Calculated properties

We ran DFT-HSE06 on orthorhombic Na2PdH3 in #42 and found that its volume is 15 Å^3/atom.
We ran DFT-r2SCAN on tetragonal Li5Mn4Sb4 in #99 and found that its volume is 21 Å^3/atom.
We ran DFT-r2SCAN on tetragonal SiB4S4 in #82 and found that its volume is 13 Å^3/atom.
When TmPtIn in P-62m is calculated with DFT-r2SCAN, the volume is 21 Å^3/atom.
When tetragonal Na2TiO3 in #98 is calculated with DFT-r2SCAN, the volume is 14 Å^3/atom.
We ran r2SCAN+rVV10 on tetragonal Li2GeTcO5 in #129 and found that its volume is 10 Å^3/atom.
When α-SrAl2O4 is calculated with DFT-r2SCAN, the volume is 14 Å^3/atom. In experiments on it, the volume is 13.71 Å³/atom (diffraction).
We ran DFT-r2SCAN on FeGaF6 in R-3 and found that its volume is 12 Å^3/atom.
When rhombohedral BaIrF6 in #148 is calculated with DFT-r2SCAN, the volume is 14 Å^3/atom. In experiments on BaIrF6 (R-3), the volume is 14.38 Å³/atom (293 K, diffraction).
When orthorhombic GeSe2 in #43 is calculated with HSEsol, the volume is 29 Å^3/atom.
When SbCl5·H2O in P1 is calculated with optB86b-vdW, the volume is 22 Å^3/atom.
When cubic PuRh3 in #221 is calculated with DFT-PBE, the volume is 16 Å^3/atom. When it is measured, the volume is 16.11 Å³/atom (diffraction).